Calculated properties

Rb₂Se₂O₅ (rubidium diselenite) (space group #1) was studied in r2SCAN+rVV10 (remark: with most of the surface rearranged), where its share of the equilibrium shape on its main form of face equals 27 %. CuGe₂As₃ (space group #9) was studied in DFT (r2SCAN), where its density equals 5.46 g/cm³, its energy above competing phases equals -12 meV/atom, its cohesive energy equals 3.44 eV/atom and its states at Fermi level equals 0.03 per eV per atom. Zn₂Na₂Se₃ (space group #15) was studied in DD-RSH-CAM with spin-orbit coupling, where its calculated excess of the least direct gap over the band gap by DD-RSH-CAM equals 0.00 eV. MoAl₆Lu₁₇O₃₆ (space group #1) was studied in DFT (r2SCAN), where its shear modulus equals 79 GPa and its Young's modulus equals 207 GPa. Within DFT (r2SCAN), AlCoGe(100) surface (space group #11) (nonmagnetic calculation) is found to have a work function of 4.7 eV. cubic pyrochlore yttrium digermanate was studied in hybrid DFT (HSE06), where its calculated band gap equals 5.1 eV. Within r2SCAN0, Sr24CeHf5O36 (space group P-3) is found to have a density of 5.96 g/cm³ and an energy above competing phases of 80 meV/atom. Within r2SCAN+U, CrNaSi₂O₆ pyroxene(110) surface is found to have a surface energy of 1.2 J/m2. MoN2 (space group Fd-3m) was studied in DFT (r2SCAN), where its bulk modulus equals 118 GPa. In experiments on MoN2 (3-layer polytype, R3m), the bulk modulus is 77 GPa (powder, 300 K, synchrotron XRD in diamond-anvil cell). ordered In₀.₅Al₀.₅P (space group #122) was studied in hybrid DFT (HSE06), where its formation energy equals -0.5 eV/atom. The (112) surface of BaMn2V2O8 (space group I41/acd) was studied in r2SCAN+U, where its surface energy equals 0.8 J/m2. Within DFT (r2SCAN), Cu₂Sr₅N₄ (space group #130) is found to have a density of 4.43 g/cm³, an energy above competing phases of 9 meV/atom and a cohesive energy of 3.88 eV/atom. Nb₂ZrZnO₈ (space group #13) was studied in r2SCAN, with faces that a learned potential relaxed and DFT didn't, where its formation energy of a 5 nm particle, from slabs that a learned potential relaxed and DFT didn't equals -2.814 eV per atom. W₈NbTa₂ (space group #12) was studied in DFT (r2SCAN), where its bulk modulus equals 284 GPa. Tl₄Au₃K (space group #123) was studied in DFT (r2SCAN), where its calculated band gap equals 0.0 eV. Within DFT (r2SCAN), Al₄Ce₃Si₆(101̄3) surface (space group #164) is found to have a work function of 3.5 eV. Within optB86b-vdW, Bi₄Pt₃Te₂ (space group #157) is found to have a barrier to sliding of 11.88 meV/Å² and a barrier to sliding, at the harder gap if there are two of 11.88 meV/Å². ZrLa₂O₅ (space group #62) was studied in DFT (r2SCAN), where its density equals 5.95 g/cm³, its energy above competing phases equals 20 meV/atom and its cohesive energy equals 7.21 eV/atom. IrYO₄ (space group #14) was studied in DFT (r2SCAN), where its formation energy equals -2.0 eV/atom. Within a hybrid's calculation of manganese's light (HSE06 ΔSCF on r2SCAN+U's structure, scaled to measurement), Al₂MgSiN₄ (space group #31) is found to have an energy of Mn²⁺'s emission of 1.946 eV. LaSrN₂ (space group #12) was studied in hybrid DFT (HSE06), where its calculated band gap equals 0.1 eV. In31MoTe16S32 (space group Cm) was studied in r2SCAN+rVV10, where its shear modulus equals 13 GPa and its Young's modulus equals 32 GPa. Within the study of doping limits (r2SCAN+rVV10, against HSE06's band edges), Hg2ZnTe3 (space group Cc) is found to have a n-type doping limit below the conduction-band bottom of -0.21 eV, a p-type doping limit above the valence-band top of -0.48 eV and a lower doping limit of -0.48 eV. HgGe₂O₅(110) surface (space group #2) was studied in DFT (r2SCAN), where its ionization energy equals 7.2 eV.